r2SCAN+D3(BJ) predicts that Bi2OS2 (space group No. 129) (biaxially strained by -1.5% in the (110) plane) (remark: without LO-TO splitting) has a highest-frequency Γ mode without LO–TO splitting of 492 cm⁻¹.
PET-OMAD-S (machine-learned potential) gives Cs4KH5 (space group No. 166) a single-crystal elastic constant C44 of 9.19 GPa, an isotropic Poisson ratio (VRH) of 0.200, a longitudinal sound velocity v_l (polycrystalline) of 2.399 km s⁻¹, a transverse sound velocity v_t of the polycrystalline aggregate of 1.468 km s⁻¹ and a θ_D from the mean sound velocity of 157.8 K.
optB86b-vdW predicts that Mo6Ge2P (space group No. 189) (remark: doubtful: it includes the strain energy of another functional's geometry) has a formation energy of -0.17 eV atom⁻¹.
PET-OMat-S (machine-learned potential) gives TiW2NbSi4 (space group No. 25) a lowest zone-center optical phonon frequency (negative if imaginary) of 76.87 cm⁻¹.
RPA@r2SCAN gives GaBP2 (space group No. 156) a formation energy of -0.25 eV atom⁻¹.
Measurements on HgS (P3121) find a formation enthalpy of -58.2 kJ/mol, or -0.302 eV/atom (298 K, red form). r2SCAN+D3(BJ) gives wurtzite mercury(II) sulfide (remark: doubtful) a formation energy of -0.23 eV atom⁻¹.
MS1 gives YInAl2N4 (space group I-4) a calculated VBM–CBM gap of 2.14 eV.
CAM-B3LYP+SOC gives LaBiSc2O6 (space group No. 146) a calculated VBM–CBM gap of 6.82 eV.
rev-vdW-DF2 predicts that RbKNaRhH6 (space group No. 156) has an enthalpy of mixing ΔH_mix from the P-3m1 end members K2NaRhH6 and Rb2NaRhH6 of 1.056 meV/atom.
PET-MAD-S 1.6 (machine-learned potential) gives Ba2SrSO6 (space group No. 225) (under 3 GPa pressure) a volume of 13.3 Å³/atom.
MACE-MPA-0 (machine-learned potential) gives MnPd2Cu (space group No. 225) (remark: without LO-TO splitting) a highest-frequency Γ mode without LO–TO splitting of 195 cm⁻¹.
PET-OMat-S (machine-learned potential) gives Ag10InSn (space group No. 12) (biaxially strained by +3% in the (001) plane) (remark: without LO-TO splitting) a highest-frequency Γ mode without LO–TO splitting of 148 cm⁻¹.
r2SCAN meta-GGA gives L10 NiFe (uniaxial ε_[100] = +3%, ε_⊥ = 0) a lowest zone-center optical phonon frequency (negative if imaginary) of 201.5 cm⁻¹.
MACE-MPA-0 (machine-learned potential) gives NbFe4Au (space group No. 216) a volume of 13.4 Å³/atom.
When unstrained CoPt3 (Pm-3m) is measured, the ordered moment is 1.64 μB (for Co, polarized neutron diffraction). DFT (PBEsol) predicts that L12 CoPt3 (+2.4% [110]/[001] shear strain) has a mean density of states in a window of roughly ±0.2 eV centred on E_F of 1.368 states/eV per atom, a mean Fermi velocity ⟨v_F⟩ of 3.221 10⁵ m/s, an electron spin polarization in an energy window around E_F of -39.33 %, a maximum atom-resolved spin moment of 1.941 μ_B, an E_strained − E_unstrained of 3.403 meV/atom and a stress in shear of 3.226 GPa.
PET-OMAD-S (machine-learned potential) predicts that Hf2PdPt5 (space group No. 139) has a volume of 15.7 Å³/atom.